r2SCAN predicts that a Ga-for-Sn substitution (Ga_{Sn}) in ordered Sn0.25Si0.75 in C2/m, #12 (25% Ga doping) (remark: doubtful: two programs disagree under PBEsol) has a lattice parameter a of 15.06 Å and a lattice constant c of 6.956 Å.
HSE06 predicts that the intermetallic MoCu4(110) surface in I4/mmm, #139 (d_slab = 3.6 Å) has a work function φ of 4.5 eV.
RS-DDH gives orthorhombic GeSe a calculated largest eigenvalue gap in the neighborhood of the Fermi level of 1.248 eV and a calculated energy gap between occupied and unoccupied states of 1.248 eV. In experiments on it, the band gap is 1.08 eV (powder, optical reflectance).
r2SCAN+D3(BJ)-ATM predicts that a Si-for-As substitution (Si_{As}) in Sr2YAsO6 in R-3, #148 (sublattice concentration 1/4) has a M_tot per cell of 1 μB and a largest local magnetic moment (spin contribution) of 0.117 μB.
SG4 gives intermetallic Ba4Pb2Bi5 in P2/m, #10 a density of electronic states g(E) within roughly 0.4 eV on either side of the Fermi level of 0.517 states/eV per atom.
PBEsol predicts that a (100)-oriented surface of titanium vanadium nitride TiVN in P4/nmm, #129 (d_slab = 4.5 Å) has a density of electronic states g(E) within roughly 0.2 eV on either side of the Fermi level of 0.632 states/eV per atom.
r2SCAN gives Ce substituting for Sr in Sr2SnO4 in P42/ncm (1 in 8) (remark: doubtful: the moment doesn't fit the electron count, so bands are partly filled on this k-mesh) a M_tot per cell of 1.249 μB and a largest local magnetic moment (spin contribution) of 0.984 μB.
MGGAC predicts that a W-for-Ta substitution (W_{Ta}) (7-fold site) in tantalum boride Ta3B4 in Immm, #71 (sublattice concentration 1/15) has a density of electronic states g(E) within roughly 0.4 eV on either side of the Fermi level of 0.275 states/eV per atom.